Simulation summary

HSE06 predicts that ScTiN (P-6m2) has a computed Eg of 0.0 eV.
HSE06 predicts that Y2C electride has a V/N of 23 Å3/atom. Experiment gives it a volume of 22.71 Å³/atom (diffraction).